First-principles data

hexagonal AgRhO₂(101̄0) surface in P6₃/mmc, film thickness 13.2 Å | PBEsol | ionization potential 4.73 eV
Sc2InGa3Al6P12 in P1 | LDA | crystallographic density D_x 3.112 g/cc | mean distance to the closest neighbouring atom 2.361 angstrom | lattice constant a 7.478 angstrom | length of lattice vector b 7.832 angstrom | c-axis lattice parameter 10.03 angstrom | average bond length from In to its 4 closest atoms 2.496 angstrom
trigonal InAlP₂(112̄0) surface in P3m1, film thickness 14.0 Å | HSE06@PBE | EA 3.76 eV
HfTiO4 in I41md, (110) surface, 4.7 Å film | PBEsol+U | EA 3.85 eV
Sn2S3Te in P3m1, Cl substituting for S (site 2 of 3), 1 in 12 | r²SCAN+D3(BJ) | energy of substitution -0.12 eV
monoclinic Sc₃Ga₂N₅ in C2/m | LAK | computed E_g 1.49 eV
tetragonal CsAs₄F₁₃ in I4̄, neutral F vacancy (site 4 of 4), periodic cell with 36 atoms | r²SCAN+D3(BJ) | computed largest gap near E_F 2.260 eV | computed HOMO-LUMO energy gap ΔE_HL 1.984 eV
trigonal Cd₂SeTe in P3m1 | PBEsol | E_f -0.45 eV/atom
CsHgF3 in P4/mmm, under -1.2% of biaxial strain in the (001) plane | HSE06 | computed largest gap near E_F 2.341 eV | computed HOMO-LUMO energy gap ΔE_HL 2.341 eV
monoclinic WP₂(100) surface in C2/m, film thickness 14.8 Å | PW91 | mean density of states in a window of roughly ±0.2 eV centred on E_F 0.400 states/eV per atom
CsCl-type IrAl | PBE (remark: doubtful: it includes the strain energy of another functional's geometry) | E_f -0.88 eV/atom [experiment: formation enthalpy = -185 kJ/mol, or -0.961 eV per atom (give or take 0.018, by direct synthesis calorimetry)]
monoclinic MnP₂GeSe₆ in C2, two-dimensional crystal, number of layers: 1 | LDA | net spin moment 0.50 μB per atom
hexagonal Mg₅In in P6̄2m, neutral Mg vacancy (next to 2 In and 10 Mg), Mg-rich case, periodic cell with 36 atoms | LAK (remark: doubtful: it includes the strain energy of another functional's geometry) | energy of formation 0.57 eV
zinc-blende CdS(110) surface in F4̄3m, film thickness 8.3 Å | PBEsol | ionization potential 5.99 eV [experiment: CdS (phase not stated): ionisation energy = 6.7 eV (single crystal, (110) face, 1x1 surface)]
orthorhombic ScTa₃Re₂ in Imm2 | r²SCAN | mean density of states in a window of roughly ±0.4 eV centred on E_F 0.408 states/eV per atom
B2 CsH(110) surface, film thickness 10.9 Å | PBE | ionization potential 2.84 eV